First-principles data

compound  space group  system  measured  method  remark  result
BAlSb2  R3m, No. 160  B-site Ge, 1 of 7 replaced  -  PBE+D3(BJ)  -  density of states within about 0.4 eV of the Fermi level 0.132 states/eV per atom
Ta6CN2  P-31m, No. 162  N-site S, 1 of 6 replaced  -  DFT-PBE  -  density of states within about 0.4 eV of the Fermi level 0.360 states/eV per atom
SnNbVS6  Cm, No. 8  nanosheet, 1 ML  -  PBE+D3(BJ)  -  density of states within about 0.2 eV of the Fermi level 0.406 states/eV per atom; spin polarisation near the Fermi level 23.95 %; largest spin moment on one atom 0.868 μB
BiSbSeTe2  C2/m, No. 12  nanosheet, 1 ML  -  r2SCAN+D4  doubtful: it includes the strain energy of another functional's geometry  energy of formation -0.2 eV/atom
α-SnSe  Pnma  sheet, 2 layers  SnSe (orthorhombic (GeS-type, Pnma)): electron affinity 4.03 eV ((100) face, photoemission plus optical absorption)  DFT (LDA)  -  electron affinity 3.9 eV
ordered Mg0.5Zn0.5O(1 1 0)  P4/mmm, No. 123  thickness t = 10.6 Å  -  DFT (LDA)  doubtful: it includes the strain energy of another functional's geometry  surface energy 1.1 J/m2
high-pressure rhombohedral KO3Cl(11-20)  -  thickness t = 8.6 Å  -  SevenNet-0 (machine-learned potential)  -  surface energy 0.1 J/m2
NiPO3  C2/m  sheet, 1 layer  -  HSEsol  not the ground state  electron affinity 4.8 eV
Ta3NbS8  -  Cl substituting for S (next to 1 Nb and 2 Ta) in a sheet, 1 in 24  -  DFT-r2SCAN  -  substitution energy -0.7 eV
GeSi2(11-20)  P3m1, No. 156  7.8 Å slab, dangling bonds saturated with H  -  DFT (LDA)  -  electron affinity 3.3 eV
purple plague (AuAl2)  Fm-3m  neutral Au vacancy, 24-atom cell, Au-rich  -  DFT-PBEsol  -  defect formation energy 3.1 eV
Sr2HfSnO6  C2/m, No. 12  -  -  DFT-r2SCAN  -  energy of formation -3.1 eV/atom
InGaS3  R32  (10-10) surface, 5.6 Å film  -  PET-MAD-S 1.6 (machine-learned potential)  -  surface energy 0.1 J/m2
C54 TiSi2  -  Ti-site Nb, 1 of 12 replaced  -  DFT-PBEsol  -  lattice constant a 4.768 Å; lattice constant b 8.188 Å; lattice constant c 8.508 Å; mean distance from the doped site to its 10 nearest neighbours 2.683 Å; change in volume per atom 0.372 %
In2Ga2AlP5  Imm2  (010) surface, 7.9 Å film  -  DFT-PBEsol  -  electron affinity 4.2 eV
Ag  -  (0001) surface slab, about 7 Å thick, with copper in place of the outermost silver  -  r2SCAN+SOC  -  density of states within about 0.2 eV of the Fermi level 0.335 states/eV per atom
Lu4ScGaAl2O12  R3, No. 146  -  -  MACE-MPA-0 (machine-learned potential)  -  energy of formation -3.3 eV/atom
Sr2TiSnO6  P4/mmm, No. 123  -  -  TPSS  doubtful: it includes the strain energy of another functional's geometry  energy of formation -2.8 eV/atom
NaCl-type ScBi(0 0 1)  -  thickness t = 5.9 Å  -  MS2  doubtful  work function 4.1 eV
CrB-type VB(0 0 1)  Cmcm, No. 63  thickness t = 10.4 Å  -  DFT-PBEsol  -  work function 4.0 eV
yellow TlI  -  nanosheet, 2L  TlI (Cmcm): ionisation energy 5.6 eV (photoelectric emission)  rev-vdW-DF2  -  ionization energy 5.3 eV
rutile SnO2  P42/mnm, No. 136  neutral O-site vacancy, supercell of 24 atoms, under tin-rich conditions  -  DFT-PBEsol  -  defect formation energy 1.5 eV
Sn  -  (100) surface slab, about 12 Å thick, with indium in place of the outermost tin  -  DFT-PBE  -  work function 4.0 eV
InSbTe3  R3m, No. 160  nanosheet, 2L  -  DFT (LDA)  doubtful  work function 4.6 eV